Within DFT (r2SCAN), Ta2AlC MAX phase (P63/mmc) is found to have a theoretical bandgap energy of 0.00 eV. Experimentally, it has a band gap of 0 eV (211 MAX phase, a metal, no gap).

tetragonal HgClI (P-4m2) (under +1.5% shear between [100] and [001]) was studied in PBE+D3(BJ), where its theoretical bandgap energy equals 0.74 eV.

orthorhombic Ga3AlP2As2 (Pmm2) (+1% uniaxial strain parallel to [001]) was studied in DFT (PBEsol), where its theoretical bandgap energy equals 1.03 eV.

Within DFT (PBEsol), PbCl2 (Fm-3m) is found to have a theoretical bandgap energy of 3.25 eV. Experiment gives PbCl2 (orthorhombic, Pnma) a band gap of 4.86 eV (5 K, from n=1 and n=2 excitons, assumed hydrogenic, exciton series).

rhombohedral aluminum telluride (R3) was studied in HSE06@PBE, where its theoretical bandgap energy equals 1.39 eV. When Al2Te3 (phase not stated) is measured, the band gap is 2.4 eV.

rhombohedral CdPbSSe (R3m) (in the unit cell of MgPbSSe) was studied in DFT (PBE), where its theoretical bandgap energy equals 0.59 eV.

Within DFT (PBE), rhombohedral Mg3Zn4S2Se5 (R3m) (under +3.38% shear between [1-100] and [0001]) is found to have a theoretical bandgap energy of 1.43 eV.

Within r2SCAN+D4, rhombohedral Bi3SbSe3Te3 (R3m) is found to have a theoretical bandgap energy of 0.55 eV.

Within HSE06@PBE, trigonal CdMg3S3Te (P3m1) (+2% (0001) biaxial strain) is found to have a theoretical bandgap energy of 1.88 eV.

YScInN3 (I4mm) (+1% biaxial strain in the (100) plane) was studied in GLLB-SC, where its theoretical bandgap energy equals 2.00 eV.

Within HSE06@PBE, monoclinic ordered Ga0.5Al1.5O3 (Cm) is found to have a theoretical bandgap energy of 5.70 eV. In the lab, Ga0.5Al1.5O3 (alloy, R-3c) shows a band gap of 7.88 eV (film, XPS energy-loss onset).

Within mBJ, rhombohedral lithium bismuthate (R-3c) (in the unit cell of LiNbO3) is found to have a theoretical bandgap energy of 2.01 eV. Experimentally, unstrained LiBiO3 (Pccn) has an optical gap of 1.7 eV (diffuse reflectance).

h-TiAl2 (-2.4% uniaxial strain parallel to [100]) was studied in WC, where its theoretical bandgap energy equals 0.00 eV.

Within SCAN, hexagonal Ti3Co3Ge2Si (P-6) (+1% (0001) biaxial strain) is found to have a theoretical bandgap energy of 0.00 eV.

Within DFT (PBEsol), Sc3In3AlN7 (Cm) (+3% biaxial strain in the (001) plane, other dimensions held) is found to have a theoretical bandgap energy of 1.21 eV.

Within r2SCAN+rVV10, tetragonal MnFeAl2Sn2 (P-4m2) (-1.2% (001) biaxial strain) is found to have a theoretical bandgap energy of 0.00 eV.

Within DFT (LDA), LiScF4 (R-3m) is found to have a theoretical bandgap energy of 6.01 eV.

Within DFT (PBE), tetragonal NaMgAs (P4/nmm) (biaxially strained by +2.4% in the (001) plane, cell otherwise fixed) is found to have a theoretical bandgap energy of 0.82 eV.

Within DFT (PBEsol), MgSnO3 (R32) is found to have a theoretical bandgap energy of 2.27 eV. In the lab, MgSnO3 (phase not stated) shows an optical gap of 3.38 eV (film, direct allowed, spray-deposited from 1:1 Mg:Sn solution, annealed at 500 C, Tauc plot).

1T-MoTe2 (P-3m1) was studied in optB88-vdW, where its theoretical bandgap energy equals 0.00 eV. When MoTe2 (2H, P63/mmc) is measured, the band gap is 0.88 eV (300 K, infrared measurement at ambient conditions).

tetragonal LaYGa2O6 (P4/mmm) (at 9 gigapascals) was studied in HSE06@PBE (remark: doubtful: the pseudopotential, basis or grid may have caused an error), where its theoretical bandgap energy equals 4.87 eV.

orthorhombic Ga3PAsSb (Imm2) (ε = +2.4% along [001], all other strain components zero) was studied in PBE+D3, where its theoretical bandgap energy equals 0.26 eV.

Within DFT (PBEsol), monoclinic PtCo3Ge2Si2 (Pm) (-2% uniaxial strain parallel to [001]) is found to have a theoretical bandgap energy of 0.00 eV.

orthorhombic SrCaTi2O6 (Cmcm) (-1% (001) biaxial strain) was studied in DFT (PBE), where its theoretical bandgap energy equals 2.06 eV.

Within DFT (PBEsol), NiCuAl2 (P4/mmm) (+2% biaxial strain in the (001) plane, other dimensions held) is found to have a theoretical bandgap energy of 0.00 eV.

Within DFT (PBE), cubic NaPdIn (F-43m) (at 1.5 gigapascals) is found to have a theoretical bandgap energy of 0.00 eV.

Within HSE06@PBE, trigonal ordered WS1.5Se0.5 (P3m1) is found to have a theoretical bandgap energy of 1.40 eV.

Within GW (G0W0@PBE), trigonal B2AlP2As (P3m1) is found to have a theoretical bandgap energy of 1.35 eV.

A free-standing 2D crystal of ordered MoSe0.5S1.5 was studied in HSE03, where its theoretical bandgap energy equals 2.17 eV.

rhombohedral InGaO3 (R-3) (under +1.12% shear between [1-100] and [11-20]) was studied in DFT (LDA), where its theoretical bandgap energy equals 1.30 eV. Experimentally, unstrained InGaO3 (β-Ga2O3 type, C2/m) has a band gap of 3.3 eV (approximate).

Within DFT (PBE), vacancy-ordered double perovskite cesium hexachlorotitanate (at 3 gigapascals) is found to have a theoretical bandgap energy of 2.19 eV. Experiment gives Cs2TiCl6 (Fm-3m) an optical gap of 2.54 eV (film, optical absorption onset).

Within hybrid DFT (HSE06), monoclinic zirconium tetrachloride (P2/c) (under +2.4% shear between [001] and [010]) is found to have a theoretical bandgap energy of 4.84 eV.